First-principles data

DFT (r2SCAN) predicts that ordered W₀.₇₅Mo₀.₂₅O₂ in P-6m2 has an orientationally averaged effective hole mass (harmonic average) of 0.500 m0. DFT-PBEsol predicts that a 2D form of W₂MoS₆ (strained +0.5% along both in-plane axes) has an elastic strain energy of 0.649 meV/atom and an average in-plane stress σ2D (+ tensile, − compressive) of 0.890 N/m. SevenNet-l3i5 (machine-learned potential) gives Ca₂BiTaO₆ in P2₁/c (remark: without LO-TO splitting) a highest optical phonon frequency at Γ of 746 cm-1. DFT-PBEsol gives ordered W₀.₇₅Mo₀.₂₅O₃ in P4 (-1% (100) biaxial strain) (remark: without LO-TO splitting) a highest optical phonon frequency at Γ of 1056 cm-1. SevenNet-0 (machine-learned potential) gives PbCl2-type ThS₂ a volume per atom of 22.6 Å^3/atom. As measured, it has a volume of 22.29 Å³/atom (diffraction). r²SCAN+rVV10 predicts that Be₂RuPt in P4/mmm (P = 2 GPa) has a volume per atom of 10.8 Å^3/atom. DFT-PBEsol predicts that rock-salt GaAs in Fm-3m has a density of states N(E) averaged over approximately EF ± 0.2 eV of 0.575 states/eV per atom and a ⟨vF⟩ of 9.420 10⁵ m/s. DFT-PBE predicts that LiBaGaF₆ in P312 has a volume per atom of 15.3 Å^3/atom. PET-OMat-S (machine-learned potential) predicts that Ti3PtSi4 in Pm (+0.5% uniaxial strain along [010]) has a volume per atom of 15.0 Å^3/atom. DFT (r2SCAN) gives ZrNb₅CN₅ in P3m1 (+1% uniaxial deformation along [11-20]) a mean lateral strain ε_lat of -0.247 %. DFT-PBEsol gives rock-salt MgS (+1% (001) biaxial strain) a theoretical density of 2.655 g/cm3, a mean nearest-neighbour distance of 2.576 Å, a minimum first-shell coordination distance d_min of S of 2.576 Å, a longest S bond length in the first coordination shell of 2.616 Å and a (001) out-of-plane strain of -0.530 %. Experiment gives unstrained MgS (cubic, Fm-3m) a density of 2.68 g/cm³ (298 K). WC gives Mn₂CoPd in P4/mmm a computed band gap of 0.00 eV.